Computed values

[GGA-PBE] monoclinic MoCrSiGe (P2_1): average volume per atom = 14.1 Å^3/atom
[GGA-PBE] monoclinic AlGa2Nb3N8 (aluminum gallium niobium nitride) (Pm): average volume per atom = 14.1 Å^3/atom
[PBE+D3(BJ)] monoclinic ordered InTe0.25Se0.5S0.25 (Pm): average volume per atom = 30.1 Å^3/atom
[PET-OMAD-S (machine-learned potential)] tetragonal ordered In0.8Al0.2P0.8Sb0.2 (I-4): average volume per atom = 25.7 Å^3/atom
[MACE-MPA-0 (machine-learned potential)] Mg3CdS4 (C2/m): average volume per atom = 18.6 Å^3/atom
[PET-OMAD-S (machine-learned potential)] cubic NbAl12 intermetallic (Im-3): average volume per atom = 16.9 Å^3/atom
[rev-vdW-DF2] monoclinic ordered BeBr0.5Cl1.5 (Cm): average volume per atom = 22.9 Å^3/atom
[MACE-MPA-0 (machine-learned potential)] tetragonal YNi2Ge2 (yttrium nickel germanide) (I4/mmm): average volume per atom = 16.3 Å^3/atom
[GGA-PBEsol] tetragonal Pb3S2Se (I4/mmm): average volume per atom = 26.5 Å^3/atom
[r2SCAN+D3(BJ)] monoclinic TeSe11 (C2): average volume per atom = 27.7 Å^3/atom
[GGA-PBE] zinc-blende ZnSe (F-43m): average volume per atom = 23.6 Å^3/atom; vs observed: volume = 22.76 Å³/atom (diffraction)
[Stillinger-Weber (force field)] zinc-blende ZnS (F-43m): average volume per atom = 19.7 Å^3/atom; vs observed: volume = 19.78 Å³/atom (diffraction)
[SevenNet-l3i5 (machine-learned potential)] trigonal TaMoCN (P3m1): average volume per atom = 11.1 Å^3/atom
[PET-MAD-S 1.6 (machine-learned potential)] rhombohedral ZnSnCTe (R3m): average volume per atom = 21.4 Å^3/atom
[PET-MAD-S 1.6 (machine-learned potential)] orthorhombic Ga3AsSb2 (Imm2): average volume per atom = 26.7 Å^3/atom
[LDA] cubic Al4As3N (Pm-3m): average volume per atom = 15.7 Å^3/atom
[MACE-MPA-0 (machine-learned potential)] orthorhombic TaNb2AlCN3 (Pmm2): average volume per atom = 10.7 Å^3/atom
[PET-OMAD-S (machine-learned potential)] NaPb3 (Pm-3m): average volume per atom = 28.6 Å^3/atom; vs observed: volume = 28.93 Å³/atom (diffraction)
[r²SCAN] defect chalcopyrite zinc gallium selenide: average volume per atom = 24.2 Å^3/atom
[PET-MAD-S 1.6 (machine-learned potential)] tetragonal Sc2PCl3 (P4/mmm): average volume per atom = 22.9 Å^3/atom
[GGA-PBE] monoclinic ordered Al1.5Ga0.5SbBi (C2): average volume per atom = 31.7 Å^3/atom
[PET-OMAD-S (machine-learned potential)] δ-WN (P-6m2): average volume per atom = 10.1 Å^3/atom; vs observed: volume = 10.23 Å³/atom (diffraction)
[GGA-PBE] HfTiO4 (Pmma): average volume per atom = 12.9 Å^3/atom
[PET-MAD-S 1.6 (machine-learned potential)] orthorhombic CdSnO3 (cadmium metastannate) (Pnma): average volume per atom = 12.1 Å^3/atom
[GGA-PBEsol] orthorhombic BGaAlP3 (Imm2): average volume per atom = 17.1 Å^3/atom
[SevenNet-0 (machine-learned potential)] NaMnP (P4/nmm): average volume per atom = 17.1 Å^3/atom
[PET-OMAD-S (machine-learned potential)] tetragonal NbW2 intermetallic (I4/mmm): average volume per atom = 16.3 Å^3/atom
[LDA] monoclinic Ge2Sb2Se2S3 (Cm): average volume per atom = 22.9 Å^3/atom
[PBE+D3(BJ)] orthorhombic GeAsSe (Pnna): average volume per atom = 24.9 Å^3/atom; vs observed: volume = 24.94 Å³/atom (diffraction)
[PET-OMAD-S (machine-learned potential)] tetragonal TiNbC2 (titanium niobium carbide) (P4/mmm): average volume per atom = 10.5 Å^3/atom
[GGA-PBEsol] BiF3 (Pm-3m): average volume per atom = 23.0 Å^3/atom; vs observed: BiF3 (Fm-3m): volume = 12.09 Å³/atom (295 K, diffraction)
[GGA-PBE] Ga4SbP3 (P-43m): average volume per atom = 23.3 Å^3/atom